{"compound": "W6RuCo", "space_group": "Pm-3", "method": "GGA-PBEsol", "formation energy from the elements [eV/atom]": 0.1}
{"compound": "La4CuIn3", "space_group": "Pmm2", "system": "-0.5% uniaxial strain along [010]", "method": "HSE", "atomic volume [A^3/atom]": 31}
{"compound": "Sr3Ba3S2Se4", "space_group": "C2", "method": "GGA-PBEsol", "lowest optical-branch frequency at the BZ center (negative for an imaginary mode) [cm⁻¹]": 73.80, "ε∞ (isotropic average)": 5.311, "n_avg (long-wavelength limit, mean over directions)": 2.304}
{"compound": "AlGa3PAs3", "space_group": "Pmm2", "method": "r²SCAN", "atomic volume [A^3/atom]": 22}
{"compound": "Cd3Cu", "space_group": "Pmm2", "system": "on the lattice of Ag3Cu", "method": "GGA-PBEsol", "DOS within ~0.2 eV of EF [states/eV per atom]": 0.222, "free-carrier plasma energy averaged over all directions [eV]": 8.689, "directionally averaged resistivity–mean free path product [10⁻¹⁶ Ω m²]": 9.526}
{"compound": "B3NP2", "space_group": "Imm2", "method": "MACE-MPA-0 (machine-learned potential)", "atomic volume [A^3/atom]": 10}
{"compound": "Nb2Hf2TiTaSi4", "space_group": "P2/m", "method": "r2SCAN+D3(BJ)", "atomic volume [A^3/atom]": 16}
{"compound": "ScN", "space_group": "P6_3/mmc", "system": "same cell size and shape as YN", "method": "GGA-PBEsol", "remark": "doubtful", "ε∞ (isotropic average)": 8.010, "n_avg (long-wavelength limit, mean over directions)": 2.830, "observed": "ScN (Fm-3m): electronic permittivity = 8.3 (film, spectroscopic ellipsometry); unstrained ScN (Fm-3m): refractive index = 2.46"}
{"compound": "MgCuAl", "space_group": "Imma", "system": "at 15 GPa", "method": "EAM (force field)", "atomic volume [A^3/atom]": 15}
{"compound": "Zn2CdO3", "space_group": "P3m1", "method": "ωB97X", "calculated minimum vertical band gap [eV]": 6.298}
{"compound": "HgTa8", "space_group": "I4/mmm", "method": "GGA-PBEsol", "remark": "without LO-TO splitting", "highest optical phonon frequency at Γ [cm⁻¹]": 183}
{"compound": "PbSiGe6", "space_group": "I-4", "method": "GGA-PBEsol", "lowest optical-branch frequency at the BZ center (negative for an imaginary mode) [cm⁻¹]": 54.69}